Q: What does r²SCAN give for monoclinic Br7ISr4 (Cm, #8) (with the lattice vectors of Ca4IBr7)?
A: The mean nearest-neighbour distance is 2.971 angstrom and the average nearest-neighbor distance at the 6-coordinate Sr site is 2.999 angstrom.

Task: estimate the MS2 result for monoclinic Si2TaZr (P21/m, #11).
Answer: density of states within about 0.2 eV of the Fermi energy 0.446 states/eV per atom

Task: estimate the PET-OMat-S+D3(BJ) (machine-learned potential) result for cubic O3SnSr (ε_[111] = +2%, uniaxial).
Answer: strain energy 3.394 meV atom⁻¹ and uniaxial stress σ (positive in tension) 3.981 GPa

Task: estimate the GFN1-xTB (tight binding) result for trigonal SSe3Ti2 (P3m1, #156) (remark: doubtful: it relaxed to a cell whose proportions differ from the given one's by over 8%).
Answer: min. optical phonon freq. at Γ (imag. as negative) -35.33 1/cm

Task: estimate the r²SCAN result for monoclinic Ge2Sb2Se2Te3 (Cm, #8) (+1.5% biaxial strain parallel to (100)).
Answer: strain energy 5.853 meV atom⁻¹ and average of the two in-plane principal stresses (tension taken as positive) 1.456 GPa

Task: estimate the PBEsol result for cubic NSc (remark: without LO-TO splitting).
Answer: highest Γ-point phonon frequency 303 1/cm
In experiments on NSc (Fm-3m), the highest zone-centre phonon is 340.7 cm⁻¹ (film, spectroscopic ellipsometry).

Q: What does PBE give for a two-dimensional crystal of MoS4W?
A: The a is 3.185 angstrom, the unit-cell parameter b is 5.518 angstrom, the mean nearest-neighbour distance is 2.414 angstrom, the thickness between the outermost atoms is 3.135 angstrom, the shortest bond length from S to its first coordination sphere is 2.411 angstrom and the d_max from S to its first coordination shell is 2.421 angstrom.

Task: estimate the PBEsol result for tetragonal MgO2Sn (P4/nmm, #129) (remark: doubtful: it includes the strain energy of another functional's geometry).
Answer: E_form -1.80 eV atom⁻¹

Task: estimate the r²SCAN result for hexagonal Al2CO (P-6m2, #187).
Answer: mean atomic volume 10.4 Å^3/atom

Q: What does PBEsol give for monoclinic GeSiTiZr (Pm, #6) (-0.75% biaxial strain parallel to (001))?
A: The mean atomic volume is 16.4 Å^3/atom.

Q: What does PBE give for trigonal AlGaN2 (P3m1, #156)?
A: The a is 3.172 angstrom, the c lattice constant is 20.56 angstrom, the crystal density is 4.624 g cm⁻³ and the mean nearest-neighbour distance is 1.923 angstrom.

Task: estimate the r²SCAN result for tetragonal NbO6Pb2Sc (P4/mmm, #123) (remark: doubtful).
Answer: me* 0.47 m₀

Q: What does PET-MAD-S 1.6 (machine-learned potential) give for trigonal HfN3TiZr (P3m1, #156) (remark: without LO-TO splitting)?
A: The highest Γ-point phonon frequency is 537 1/cm.

Q: What does r2SCAN+rVV10 give for trigonal BGa5N4P2 (P3m1, #156)?
A: The density of states within about 0.4 eV of the Fermi energy is 0.041 states/eV per atom.

Task: estimate the SevenNet-l3i5+D3(BJ) (machine-learned potential) result for GaAlAs2 (Cm).
Answer: relative energy E_rel (reference: Cm ordering) -1.440 meV atom⁻¹

Q: What does MACE-MPA-0 (machine-learned potential) give for trigonal Ag2AsIPb (P3m1, #156) (-0.75% biaxial strain parallel to (0001))?
A: The min. optical phonon freq. at Γ (imag. as negative) is 27.27 1/cm.

Q: What does PBE give for tetragonal AgLaO6V2 (P4/mmm, #123) (at 2 GPa)?
A: The a is 3.832 angstrom, the c lattice constant is 7.689 angstrom, the crystal density is 6.541 g cm⁻³, the mean nearest-neighbour distance is 2.057 angstrom, the shortest bond length from V to its first coordination sphere is 1.834 angstrom and the d_max from V to its first coordination shell is 2.010 angstrom.

Task: estimate the r2SCAN+rVV10 result for trigonal C3GePb4 (P3m1, #156) (remark: doubtful: it includes the strain energy of another functional's geometry).
Answer: E_form 1.24 eV atom⁻¹

Task: estimate the LDA result for monoclinic Bi2S3Sb2Te3 (Cm, #8).
Answer: theoretical min. direct gap 0.246 eV

Q: What does PBEsol give for orthorhombic HgIPZn (Pmm2, #25) (-1% biaxial strain parallel to (001))?
A: The a is 4.069 angstrom, the unit-cell parameter b is 4.383 angstrom, the c lattice constant is 6.233 angstrom, the crystal density is 6.330 g cm⁻³, the mean nearest-neighbour distance is 2.455 angstrom and the shortest bond length from Zn to its first coordination sphere is 2.311 angstrom.

Q: What does PBEsol give for a sheet of WMoTe4 (+2% biaxial strain in its plane)?
A: The mean nearest-neighbour distance is 2.729 angstrom, the thickness between the outermost atoms is 4.084 angstrom, the shortest bond length from W to its first coordination sphere is 2.687 angstrom and the d_max from W to its first coordination shell is 2.886 angstrom.

Task: estimate the MACE-MPA-0 (machine-learned potential) result for orthorhombic BaCuO2 (Pmma, #51).
Answer: G_VRH 31.45 GPa, VRH-averaged elastic modulus E 83.82 GPa, E − E(Cmcm) 89.69 meV atom⁻¹, Poisson's ratio νH in the Hill approximation 0.333, longitudinal acoustic velocity (polycrystalline average) 4.599 km s⁻¹ and transverse acoustic velocity vT in polycrystalline form 2.304 km s⁻¹

Q: What does PET-MAD-S 1.6 (machine-learned potential) give for Ta2NbWC4 (R3m) (+3% shear strain between [1-100] and [11-20])?
A: The strain energy is 4.295 meV atom⁻¹ and the τ is 4.318 GPa.

Task: estimate the PBE result for tetragonal Ba2O6TiZr (P4/mmm, #123) (remark: doubtful: it includes the strain energy of another functional's geometry).
Answer: E_form -3.17 eV atom⁻¹